Simulation summary

FeIr2Rh [I-4m2], at 2 GPa / HSE06 hybrid DFT / density of states within about 0.2 eV of the Fermi level 0.449 states/eV per atom / spin polarisation near the Fermi level 4.81 % / largest spin moment on one atom 3.603 μB
WTa<sub>2</sub>Al [P4<sub>2</sub>/mmc] / PET-OMAD-S (machine-learned potential) (remark: doubtful: the cell is unstable against strain in DFT) / bulk modulus 193 GPa
La<sub>2</sub>CCl [R-3m] / r2SCAN meta-GGA / resistivity times mean free path, ρλ (in the basal plane) 15.77 10⁻¹⁶ Ω m² / resistivity times mean free path, ρλ (along c) 77.01 10⁻¹⁶ Ω m²
CsIn2 [Imma] / TASK / calculated band gap 0.00 eV
Hg<sub>2</sub>Zn<sub>3</sub>Se<sub>4</sub>Te [R3m] / DFT (PBEsol) / shear modulus (Hill average) 19.77 GPa / Young's modulus (Hill average) 52.96 GPa / elastic constant C11 83.67 GPa / elastic constant C12 39.77 GPa / elastic constant C13 37.59 GPa / elastic constant C33 98.42 GPa
FrGaO<sub>2</sub> [I-42d], -1.2% (001) biaxial strain / HSE12 / calculated smallest direct gap 5.073 eV
RbN3 [I4/mcm], on the lattice of KN3 / optPBE-vdW / calculated band gap 4.24 eV
SrLa<sub>2</sub>AlO [P4/mmm] / MACE-MPA-0 (machine-learned potential) / energy of formation -1.31 eV per atom
CdZrAg [P63/mmc] / PET-MAD-S 1.6 (machine-learned potential) / lowest optical phonon at the zone centre (negative if imaginary) 50.30 cm⁻¹
open-framework Si (Si24) [Cmcm], +3.38% shear strain between [010] and [001] / RS-DDH / calculated band gap 0.89 eV [lab value: unstrained Si (open-framework Si24, Cmcm): band gap 1.3 eV (quasidirect)]
Sc6TaO12 [R-3] / MACE-MPA-0 (machine-learned potential) / volume 11.8 Å³ per atom
CaTaP<sub>2</sub> [R-3m] / DFT (PBEsol) / elastic Debye temperature 397.9 K
LaRu<sub>2</sub>Ga<sub>3</sub> [P6/mmm] / PET-MAD-S 1.6 (machine-learned potential) / bulk modulus 115 GPa
Zn<sub>3</sub>Si<sub>2</sub>GeP<sub>6</sub> [C2] / HSE06 hybrid DFT / calculated band gap 1.35 eV
CdPb<sub>2</sub>SnTe<sub>4</sub> [P2/m] / AM05 (remark: doubtful: it includes the strain energy of another functional's geometry) / energy of formation -0.31 eV per atom
NaICl<sub>2</sub> [C2/c], -1% (001) biaxial strain / HSE06 hybrid DFT / calculated smallest direct gap 2.877 eV / energy relative to the unstrained cell 0.300 meV/atom / mean in-plane stress, positive in tension -0.150 GPa
Li2HOCl [P4mm] / HSE06+D3(BJ) / volume 10.7 Å³ per atom
Al<sub>2</sub>CTe [I-42d] / HSE06 hybrid DFT / calculated smallest direct gap 1.407 eV / hole mass (harmonic mean over directions) 0.419 m_e
Fe<sub>3</sub>Cu [I4/mmm] / DFT-LDA / calculated band gap 0.00 eV
InAl3P3Sb [Amm2] / r2SCAN meta-GGA / volume 23.8 Å³ per atom
RbCaAs [P4/nmm] / DFT-LDA / volume 32.4 Å³ per atom
CdCuO2 [I-42d] / PBEsol+SOC / calculated band gap 0.00 eV
Ba2LaRuO6 [R-3] / optB88-vdW (remark: not the ground state) / largest spin moment on one atom 1.960 μB [lab value: Ba2LaRuO6 (P-1): ordered moment 1.96 μB (powder, for Ru, neutron diffraction)]
Th<sub>2</sub>NPO [P3m1] / HISS / calculated band gap 2.28 eV
ordered AlAs<sub>0.2</sub>Sb<sub>0.8</sub> [R3m], uniaxially strained by +2% along [1-100] / PET-OMat-S (machine-learned potential) / volume 29.1 Å³ per atom
SrLaS2F [P4/nmm] / DFT (PBEsol) / lowest optical phonon at the zone centre (negative if imaginary) -25.52 cm⁻¹
Hf<sub>5</sub>ZrO<sub>6</sub> [P-6], sheared by +4.5% between the [1-100] and [0001] axes / DFT-LDA / density of states within about 0.4 eV of the Fermi level 0.078 states/eV per atom
ordered Sn<sub>0.5</sub>Ge<sub>0.5</sub>O<sub>2</sub> [Cmmm], (001)-plane biaxial strain: +3%, cell clamped out of plane / PET-OMat-S+D3(BJ) (machine-learned potential) / energy relative to the unstrained cell 22.57 meV/atom / mean in-plane stress, positive in tension 9.933 GPa
In<sub>4</sub>BP<sub>5</sub> [I-4m2], at the lattice parameters of Ga<sub>4</sub>BP<sub>5</sub> / DFT (PBEsol) / calculated band gap 0.00 eV
FeRhCoSi [F-43m], uniaxially strained by +1% along [001] / HSE06 hybrid DFT / density of states within about 0.2 eV of the Fermi level 0.125 states/eV per atom / spin polarisation near the Fermi level 93.50 % / largest spin moment on one atom 3.553 μB / energy relative to the unstrained cell 0.572 meV/atom / uniaxial stress, positive in tension 1.651 GPa
HfAgNiAl [P63mc] / DFT (PBEsol) / volume 15.9 Å³ per atom
Co<sub>2</sub>MnAl [P4/mmm] / DFT (PBEsol) / longitudinal speed of sound in a polycrystal 7.035 km/s / transverse speed of sound in a polycrystal 3.971 km/s / elastic Debye temperature 588.9 K